Calculated properties

SnHfSi2O8 [Cmmm, #65] by sX-LDA => calculated smallest direct gap 4.550 eV
In3P2Sb [I-4m2] by B3LYP => calculated smallest direct gap 0.833 eV
LaInAl2N4 [I-4, #82], on the lattice of YInAl2N4 by HSE06 => calculated smallest direct gap 2.640 eV
Mg2Sn2Se3Te [Cm, #8], -3% biaxial strain in the (100) plane by N12 => calculated smallest direct gap 0.769 eV
AlGaPBi [Cc] by LC-ωPBE => calculated smallest direct gap 5.419 eV
K2ZnGeO4 [I-4, #82] by HSE06 => calculated smallest direct gap 4.713 eV
NaMg2AlS4 [I-42m, #121], +1.2% biaxial strain in the (100) plane by LMBJ => calculated smallest direct gap 5.102 eV
MgCd5Te6 [R3, #146] by HSE06 => calculated smallest direct gap 1.827 eV
Zn5S3SeTe [Imm2, #44] by DD-RSH-CAM => calculated smallest direct gap 2.605 eV
SnSi2 [I-4m2, #119], -1% biaxial strain in the (001) plane by PBEsol => calculated smallest direct gap 0.247 eV
Ga3P2Sb [Cm] by HISS => calculated smallest direct gap 1.048 eV; vs experiment: Ga3P2Sb (alloy, F-43m): band gap = 1.65 eV (film)
Bi4O7 [P-1, #2], -1.5% biaxial strain in the (100) plane by DD-r2SCANH => calculated smallest direct gap 2.726 eV; vs experiment: unstrained Bi4O7 (P-1): band gap = 1.89 eV (optical gap quoted from earlier work)
Be2Sn2P3Sb [C2, #5] by r2SCAN => calculated smallest direct gap 0.803 eV
Cu4SiGeS6 [Cm, #8] by B1WC (remark: doubtful) => calculated smallest direct gap 0.876 eV
Mg2SSe [I-42d, #122] by MGGAC => calculated smallest direct gap 4.490 eV
Pb3S2Se [C2/c, #15], -0.8% biaxial strain in the (001) plane by HSE06 => calculated smallest direct gap 0.817 eV, energy relative to the unstrained cell 0.918 meV/atom, mean in-plane stress, positive in tension -0.672 GPa
GeSi7 [Cm, #8], on the lattice of SnSi7 by HSE06 => calculated smallest direct gap 1.556 eV
ScSbO4 [Cmmm, #65], -1.6% uniaxial strain along [010] by RS-DDH => calculated smallest direct gap 3.833 eV
Rb2SeBr4 [I4/mmm], -1% biaxial strain in the (110) plane by GW (G0W0@PBE) => calculated smallest direct gap 3.874 eV
BeZn4Te5 [R3m, #160] by HSE06 => calculated smallest direct gap 2.509 eV
Rb2MgI4 [I4/mmm, #139], on the lattice of Cs2MgI4 by TASK => calculated smallest direct gap 4.917 eV
BaSc2S2Se2 [Cccm] by HSE06 => calculated smallest direct gap 3.481 eV
ZnTe [P42/mnm] by HISS+SOC => calculated smallest direct gap 2.384 eV; vs experiment: ZnTe (F-43m): band gap = 2.26 eV
InGa3N4 [Amm2, #38] by PBEsol => calculated smallest direct gap 0.770 eV; vs experiment: In0.25Ga0.75N (alloy, wurtzite, P63mc): band gap = 2.71 eV (film, spectroscopic ellipsometry)
AuIrTe2 [R-3m, #166] by HSE06 => calculated smallest direct gap 2.021 eV
ZrS3 [P21/m], -3.6% biaxial strain in the (001) plane, other dimensions held by HSE06+D3(BJ) => calculated smallest direct gap 1.588 eV; vs experiment: unstrained ZrS3 (ZrSe3 type, P21/m): smallest direct gap = 2.57 eV (single crystal, E perpendicular to b, optical absorption)
MgSiO3 [C2/m, #12], +0.8% biaxial strain in the (001) plane by optB88-vdW => calculated smallest direct gap 4.552 eV; vs experiment: unstrained MgSiO3 (enstatite, Pbca): band gap = 8.8 eV (300 K, normal-incidence specular reflectance)
LuBiO3 [R-3, #148] by HSE06 => calculated smallest direct gap 3.695 eV
Ag2CdSiSSe3 [Cm, #8], +1% biaxial strain in the (001) plane by r2SCAN+rVV10 => calculated smallest direct gap 0.894 eV
BaNb2O6 [C2/m, #12], -1.6% uniaxial strain along [001] by optB88-vdW => calculated smallest direct gap 3.343 eV; vs experiment: unstrained BaNb2O6 (C2221): band gap = 3.77 eV (powder, diffuse reflectance)
C6Br4O6Ru2 [C2/m, #12], at 1 GPa by r2SCAN+D3(BJ) => calculated smallest direct gap 2.589 eV
orthorhombic ZnGeN2 [Pna21], -2% uniaxial strain along [100] by r2SCAN => calculated smallest direct gap 2.268 eV; vs experiment: unstrained ZnGeN2 (Pna21): band gap = 3.2 eV (powder, diffuse reflectance at room temperature)